First-principles data

[PET-OMat-S (machine-learned potential)] N₂TiZr [P6̄m2]: formation energy per atom = -1.66 eV/atom
[SevenNet-0 (machine-learned potential)] F₄NaY [R3̄m]: formation energy per atom = -3.62 eV/atom [observed: F4NaY (alloy, P-6): formation enthalpy -2311 kJ/mol (298 K, oxide melt solution calorimetry)]
[PBE] As₃Au [P4/mmm]: formation energy per atom = 0.18 eV/atom
[PBEsol] Ba₂HgO₄Zn [P4/mmm]: formation energy per atom = -1.81 eV/atom
[PBE] S₄TiZr [P4̄m2]: formation energy per atom = -1.12 eV/atom
[PBEsol] YScO3 [R32]: formation energy per atom = -3.61 eV/atom
[LDA] GePt₂Si [P2₁] (remark: doubtful: it includes the strain energy of another functional's geometry): formation energy per atom = -0.39 eV/atom
[PBE] Cr3Si-type HgTi₃: formation energy per atom = -0.11 eV/atom
[r2SCAN] Si₅Sn [P31m]: formation energy per atom = 0.10 eV/atom
[PBE] AlBN₂ [P4̄m2] (remark: doubtful: it includes the strain energy of another functional's geometry): formation energy per atom = -0.96 eV/atom
[PBE+U] Ca₂CrO₆Sb [P2₁/m]: formation energy per atom = -2.69 eV/atom
[rSCAN] hexagonal PZr [P6₃/mmc] (remark: doubtful: it includes the strain energy of another functional's geometry): formation energy per atom = -1.57 eV/atom
[rev-vdW-DF2] HgBr [I4/mmm]: formation energy per atom = -0.56 eV/atom [observed: formation enthalpy -204.2 kJ/mol for Hg2Br2 (single crystal, 298 K)]
[LAK] 2H-CSi (remark: doubtful: it includes the strain energy of another functional's geometry): formation energy per atom = -0.30 eV/atom [observed: CSi (β, cubic, F-43m): formation enthalpy -65.3 kJ/mol, or -0.338 eV/atom (298 K)]
[r2SCAN] GaN₆Sc₃Y₂ [P3m1] (remark: doubtful: it includes the strain energy of another functional's geometry): formation energy per atom = -1.74 eV/atom
[SCAN] CoGe₂Ir [P2₁] (remark: doubtful: it includes the strain energy of another functional's geometry): formation energy per atom = -0.16 eV/atom
[LDA] GdO₃Sc [P3m1]: formation energy per atom = -3.83 eV/atom
[PET-OMat-S+D3(BJ) (machine-learned potential)] Zn2SeTe [P3m1]: formation energy per atom = -0.49 eV/atom
[PBE+U] EuMn₆Sn₆ [P6/mmm]: formation energy per atom = -0.06 eV/atom
[SevenNet-0 (machine-learned potential)] Ga₂GeTe₄ [I4̄m2]: formation energy per atom = -0.10 eV/atom
[PET-OMat-S (machine-learned potential)] Au₂NbZr [Amm2]: formation energy per atom = -0.25 eV/atom
[rev-vdW-DF2] Ge₅S₃Se₇ [Cm]: formation energy per atom = -0.19 eV/atom
[LDA] Ge2Si3C3Sn2 [P3m1] (remark: doubtful: it includes the strain energy of another functional's geometry): formation energy per atom = 0.41 eV/atom
[AM05] AsGa₃Sb₂ [I4̄m2]: formation energy per atom = -0.18 eV/atom